Calculated properties

Compound & Space group & System & Theory & Remark & Highest-frequency Γ mode without LO–TO splitting [cm^-1] & measured \\
\hline
Cd2AsBr & P3m1 & +1% biaxial strain in the (0001) plane & DFT-PBE & without LO-TO splitting & 202 & - \\
SiGe & #51 & - & DFT (LDA) & without LO-TO splitting & 492 & Si0.5Ge0.5 (diamond-type random alloy, Fd-3m): highest zone-centre phonon = 490 cm⁻¹ (film, 300 K, Raman scattering) \\